Rb2KRhF6 (Fm-3m) by GLLB-SC -> computed E_g (direct) 4.223 eV
ZrPtSSe3 (P3m1) by r²SCAN+rVV10 -> computed E_g (direct) 0.929 eV
Zn5S4Te (R3m, #160), at 1.5 GPa by GW (G0W0@r²SCAN) -> computed E_g (direct) 1.457 eV
Sr2HfZrO6 (Pm, #6) by PBEsol -> computed E_g (direct) 3.729 eV
Ca3Sc4O9 (R-3) by HSE06 -> computed E_g (direct) 5.321 eV
SnSi3 (R-3m, #166), +1.5% biaxial strain in the (0001) plane by PBEsol (remark: doubtful: the gap is so narrow that the bands may be crossed or inverted) -> computed E_g (direct) 0.078 eV
GaAlIn2PAs3 (Pmm2, #25) by WC -> computed E_g (direct) 0.408 eV
B2NP (P-4m2, #115) by DSH -> computed E_g (direct) 2.297 eV
M-yttrium tantalate by HSE03 -> computed E_g (direct) 5.646 eV [observed: band gap = 5.0 eV (transmittance)]
GaAl2As3 (I-4m2, #119), at 3 GPa by GW (G0W0@r²SCAN) -> computed E_g (direct) 2.318 eV
In2AlN3 (P63mc) by HSEsol -> computed E_g (direct) 1.474 eV
half-Heusler niobium iron antimonide, -3% biaxial strain in the (001) plane, other dimensions held by MGGAC -> computed E_g (direct) 1.520 eV
Mg2ZnCdSe4 (I-4) by DSH -> computed E_g (direct) 3.367 eV
RbKZrF6 (P312, #149) by optB88-vdW -> computed E_g (direct) 6.900 eV
In3AlAs2P2 (Fmm2, #42) by HSE06 -> computed E_g (direct) 1.412 eV
C2HgN2S2 (C2/m, #12), at 1.5 GPa by rVV10 -> computed E_g (direct) 2.036 eV
ScZn2SbO6 (R3, #146), +3.6% uniaxial strain along [0001], other dimensions held by HSE06 -> computed E_g (direct) 4.241 eV
CaSr3S4 (P4/mmm, #123) by PBEsol -> computed E_g (direct) 2.287 eV
Sc2In3AlN6 (C2/m) by PBEsol -> computed E_g (direct) 2.110 eV
Rb4SSe (P4/mmm, #123) by LDA -> computed E_g (direct) 1.626 eV
BeMgZn2S4 (P-42m), -0.5% biaxial strain in the (100) plane by r2SCAN -> computed E_g (direct) 3.525 eV
Cs2LiScCl6 (Fm-3m, #225) by DD-RSH-CAM -> computed E_g (direct) 7.566 eV
scandium phosphate (P21/c, #14), on the lattice of ScSbO4 by evGW0@r²SCAN -> computed E_g (direct) 4.519 eV
2-manganese tetraphosphide by HSE06 -> computed E_g (direct) 1.747 eV [observed: MnP4 (monoclinic 8-layer (8L), C2/c): band gap = 0.28 eV (single crystal, thermal gap, twice the resistivity activation energy, resistivity vs temperature)]